Simulation summary

Formula, Space group, Case, Functional, Volume [Å3/atom], expt.
KCuPdO2, Imma, -, r2SCAN, 16.8, -
monoclinic NdCuSe2, P21/c, -, r2SCAN, 22.5, volume = 21.81 Å³/atom (diffraction)
orthorhombic RbMgHfF7, Cmcm, -, r2SCAN, 14.1, -
orthorhombic rhodium oxyhydroxide, Pmn21, non-spin-polarized, optB86b-vdW, 8.3, -
EuB2O3F2, P63cm, -, r2SCAN+rVV10, 9.7, -
orthorhombic TbNiGa2, Cmcm, -, PBE, 17.6, -
cubic ThOs2, Fd-3m, -, r2SCAN, 19.0, volume = 19.04 Å³/atom (diffraction)
huntite-type YSc3(BO3)4, -, -, r2SCAN, 10.8, -